Calculated properties

Q: What does GGA-PBEsol give for In1 Ta8 (#139)?
A: The mean atomic volume is 18.0 Å3/atom.

Task: estimate the HISS result for Co1 Se2 (#12) (at 9 gigapascals).
Answer: mean atomic volume 15.6 Å3/atom
Measurements on Co1 Se2 (Pa-3) at ambient pressure find a volume of 16.76 Å³/atom (diffraction).

Q: What does GGA-PBEsol give for Al4 Ge1 O14 Si3 (#166)?
A: The mean atomic volume is 8.7 Å3/atom.

Task: estimate the MACE-MPA-0 (machine-learned potential) result for V3WSi2C6 (P3m1) (P3m1 order with 17% unlike pairs).
Answer: mean atomic volume 11.3 Å3/atom